Computed values

Hf2TiC2 [C2/m] by HSE06 → calculated energy band gap 0.0 eV
(11-20)-oriented NiAs-type IrSb surface, 12.0-Å-thick slab by HSE06 → calculated energy band gap 0.0 eV
Y2Ni2Sn [P2/m] by HSE06 → calculated energy band gap 0.0 eV
MoSSe [Pnnm], 2D form, thickness 1 layer by HISS+SOC → calculated energy band gap 2.0 eV; vs experimental value: MoSSe (P3m1): optical gap = 1.78 eV (film, 1 layer, 0 K, photoluminescence of the neutral exciton)
CBiO3 [R-3m], 2D form, thickness 1 layer by r2SCAN+D3(BJ) → calculated energy band gap 2.9 eV
(100)-oriented Sc2Pt5Zn surface [Pbam], 8.3-Å-thick slab by HSE06 → calculated energy band gap 0.0 eV
Pb3Sn2Se5 [R-3m] by HSE06 → calculated energy band gap 0.3 eV
Mg5In [R32], (10-10) surface, 9.5 Å film by MS1 → calculated energy band gap 0.0 eV
W2Mo2SeTe7 [Cm] by HSE06 → calculated energy band gap 1.2 eV
Ta2W3Si10 [C2/m] by PBEsol → calculated energy band gap 0.0 eV
(110)-oriented M-GdNbO4 surface, 4.8-Å-thick slab by HSEsol (remark: doubtful: the k-points may have missed a band edge, or a crossing of bands) → calculated energy band gap 5.4 eV; vs experimental value: bulk GdNbO4 (monoclinic fergusonite, C2/c): band gap = 4.93 eV (powder, UV-vis diffuse reflectance)
Ti2RhNiSb2 [R3m] by PBEsol+SOC → calculated energy band gap 0.0 eV
(10-10)-oriented FeB4 surface [P63/mmc], 7.4-Å-thick slab by r²SCAN → calculated energy band gap 0.0 eV; vs experimental value: bulk FeB4 (Pnnm): band gap = 0 eV (a metal, no gap)
(110)-oriented La2Rh2Au surface [Cmmm], 3.8-Å-thick slab by PBEsol → calculated energy band gap 0.0 eV
YMo3WCu3O12 [R-3] by HSE03 → calculated energy band gap 0.0 eV
Rb2KRhF6 [Fm-3m] by vdW-DF3-opt1 → calculated energy band gap 2.2 eV
(100)-oriented Sc2Co2Si surface [C2/c], 12.7-Å-thick slab by HSE12s → calculated energy band gap 0.0 eV
(100)-oriented Mg8Bi surface [I4/mmm], 9.7-Å-thick slab by HSEsol+SOC → calculated energy band gap 0.0 eV
TaMoWAl [I4/mmm] by optB88-vdW → calculated energy band gap 0.0 eV
(110)-oriented InGa2Sb3 surface [Cmc21], 8.6-Å-thick slab by HSE06 → calculated energy band gap 1.5 eV
YPdNiIn [F-43m], (110) surface, 9.3 Å film by HSE06 → calculated energy band gap 0.0 eV
(010)-oriented Na5Cl4Br surface [C2/m], 8.0-Å-thick slab by r2SCAN+D3(BJ) → calculated energy band gap 4.9 eV
Co2Sb2TeS [P21] by revTPSS → calculated energy band gap 0.0 eV
YMn4Si2 [Cmmm], (100) surface, 9.6 Å film by HSE06 → calculated energy band gap 0.0 eV